Simulation summary

- Hf<sub>3</sub>Zr<sub>2</sub>WN<sub>6</sub> (P3m1): HSE06 formation enthalpy -1.40 eV per atom
- Mn5Fe2Pt3 (P4/mmm): PET-OMat-S (machine-learned potential) (remark: doubtful: it relaxed to a cell whose proportions differ from the given one's by over 8%) formation enthalpy -0.15 eV per atom
- Rh21CoPt2 (Immm): r²SCAN formation enthalpy 0.00 eV per atom
- RbNaLiNiO2 (I-4m2): r²SCAN formation enthalpy -1.19 eV per atom
- AlGaS<sub>2</sub>Se (Cm): HSE06 formation enthalpy -0.92 eV per atom
- La<sub>2</sub>Pd<sub>2</sub>Cd (P4/mbm): HSE06 (remark: doubtful: it includes the strain energy of another functional's geometry) formation enthalpy -0.90 eV per atom
- lead diselenide (Fm-3m): TM formation enthalpy 0.13 eV per atom
- Cu<sub>2</sub>SnSiBr<sub>12</sub> (P-1): r²SCAN formation enthalpy -0.61 eV per atom
- Au3Ag4Pd2In3 (P3m1): HSE06 formation enthalpy -0.11 eV per atom
- CdCN2 (R-3m): LDA (remark: doubtful: it includes the strain energy of another functional's geometry) formation enthalpy -0.16 eV per atom
- Ba2Cd2As2O (I4/mmm): LDA (remark: doubtful: it includes the strain energy of another functional's geometry) formation enthalpy -1.13 eV per atom
- BeZnHg4S2Se4 (Cm): r²SCAN formation enthalpy -0.46 eV per atom
- Al<sub>8</sub>N<sub>4</sub>P<sub>2</sub>SbAs (Cm): r²SCAN formation enthalpy -0.74 eV per atom
- Ba<sub>2</sub>IrPdIn<sub>4</sub> (Amm2): r²SCAN formation enthalpy -0.60 eV per atom
- Y<sub>3</sub>Sc<sub>3</sub>Al<sub>2</sub>N<sub>8</sub> (R3m): PET-OMat-S (machine-learned potential) formation enthalpy -1.58 eV per atom
- MoCo<sub>3</sub>Si<sub>5</sub> (P3m1): r2SCAN+rVV10 formation enthalpy -0.37 eV per atom
- WGeSi<sub>2</sub>O<sub>8</sub> (P3): r²SCAN formation enthalpy -2.14 eV per atom
- Sr4AuZn3 (Pmm2): PET-MAD-S 1.6 (machine-learned potential) formation enthalpy -0.37 eV per atom
- As2Te5 (C2/m): SOGGA (remark: doubtful: it includes the strain energy of another functional's geometry) formation enthalpy 0.09 eV per atom
- lanthanum antimonide (P4/mmm): RPA@r2SCAN (remark: doubtful: it includes the strain energy of another functional's geometry) formation enthalpy -1.06 eV per atom; vs expt.: LaSb (Fm-3m): formation enthalpy -261.1 kJ/mol (300 K, direct-reaction isoperibol calorimetry)
- TaGe (F-43m): HSE06 formation enthalpy 1.07 eV per atom
- Hf<sub>3</sub>GeN<sub>2</sub> (P6<sub>3</sub>/mmc): PBEsol formation enthalpy -1.51 eV per atom
- CoNi<sub>3</sub>SiGe (P-6m2): PBEsol formation enthalpy -0.42 eV per atom
- Ni<sub>3</sub>InSn<sub>3</sub> (Cm): LDA (remark: doubtful: it includes the strain energy of another functional's geometry) formation enthalpy -0.27 eV per atom